| Formula | Symmetry | Case | Method | Remark | E_vac − EF [eV] | experiment |
|---|---|---|---|---|---|---|
| (100)-oriented tetragonal antiperovskite Cr3NAs surface | - | slab thickness = 10.5 Å | r²SCAN | doubtful: the cells may be in different spin or electronic states, so their differences needn't come from the stated change | 3.17 | - |
| (101)-oriented Zr5GaSn2 surface | I4/mcm, No. 140 | slab thickness = 12.2 Å | BEEF-vdW | - | 3.76 | - |
| (0001)-oriented Fe9PtPd2 surface | P-3m1, No. 164 | slab thickness = 12.7 Å | r²SCAN | - | 4.90 | - |
| (10-10)-oriented LaCu3Ge2 surface | P6_3/mmc, No. 194 | slab thickness = 10.6 Å | HSE06 | - | 4.28 | - |
| (11-20)-oriented MgYPt4Al2 surface | R-3m, No. 166 | slab thickness = 4.3 Å | r2SCAN+D3(BJ)-ATM | - | 4.25 | - |
| (101)-oriented TiBi2 surface | I4/mcm, No. 140 | slab thickness = 11.2 Å | r2SCAN+rVV10 | - | 4.13 | - |
| VW8 | I4/mmm | (110) surface, 13.3 Å film | PBEsol | - | 4.87 | - |
| TaNb3Mo | P-1 | (010) surface, 10.3 Å film | optB88-vdW | - | 3.93 | - |
| tantalum(IV) selenide | Cmce, No. 64 | free-standing 2D crystal, 2-layer | HSEsol+SOC | - | 5.58 | TaSe2 (P63/mmc): work function 5.5 eV (film, 4 layers, in-situ ultraviolet photoemission) |
| (110)-oriented CuAlGe surface | F-43m, No. 216 | slab thickness = 6.1 Å | HSE06 | - | 4.72 | - |
| (110)-oriented Zr4AgZn surface | P4/mmm, No. 123 | slab thickness = 9.2 Å | r2SCAN+D3(BJ)-ATM | - | 4.06 | - |
| Mg4Ag3Sn | R-3m | (11-20) surface, 9.5 Å film | PBEsol | - | 3.97 | - |